crystal & system & theory & volume per atom [Å³/atom] & experiment \\
\hline
chalcopyrite GaAgSe$_2$ & -1.6% [100] uniaxial strain & GGA-PBEsol & 24.4 & unstrained GaAgSe2 (I-42d): volume = 24.42 Å³/atom (diffraction) \\